Computed values

monoclinic Ir3SiGe (space group P2/c, #13), 2/2 SL by r2SCAN meta-GGA => average distance from Si to its 8 nearest neighbors 2.500 angstrom, average distance from Ge to its 8 nearest neighbors 2.548 angstrom
Cu4NiAg (space group Amm2) by vdW-DF-cx => calculated Eg 0.00 eV
Mg3Cd3S2Te4 (space group Cm) by r2SCAN0 => calculated Eg 2.88 eV
Ti2GaZn3 (space group R-3m) by r2SCAN meta-GGA => a-axis lattice constant 4.969 angstrom, cell length c 12.54 angstrom, D_calc 6.720 g/cc, avg. NN distance rNN 2.635 angstrom, average distance from Ga to its 6 nearest neighbors 2.534 angstrom
monoclinic ordered MgSn0.5Ge0.5O3 (space group C2/m, #12), 1/1 SL by SCAN => median optical excitation energy 10.39 eV
orthorhombic Sc6AsPS4 (space group Pmmm, #47), 1/1 SL by DFT-LDA (remark: doubtful: it includes the strain energy of another functional's geometry) => formation energy from the elements -2.04 eV/atom
tetragonal Ca2ZrSiO6 (space group P4/mmm, #123), 1/1 SL by DFT (PBEsol) (remark: doubtful) => hole conductivity effective mass (directional harmonic mean) 1.237 mₑ
hexagonal PuIr3B2 (space group P6/mmm, #191) by HSE06 hybrid DFT => magnetic moment 0.90 μB/atom
TiZnGa (space group P63/mmc) by HSEsol => DOS near EF (about ±0.4 eV) 0.284 states/eV per atom
MoNi3 (space group P4/mmm) by DFT (PBEsol) => cell volume per atom 11.6 Å^3/atom; vs measured: MoNi3 (Pmmn): volume = 11.90 Å³/atom (diffraction)
orthorhombic AgC2N3 (space group Cmcm, #63) by M11 => calculated Eg 9.16 eV
CoAgCu4 (space group C2/m), 2 + 2 superlattice by HSE06 hybrid DFT => magnetic moment 0.33 μB/atom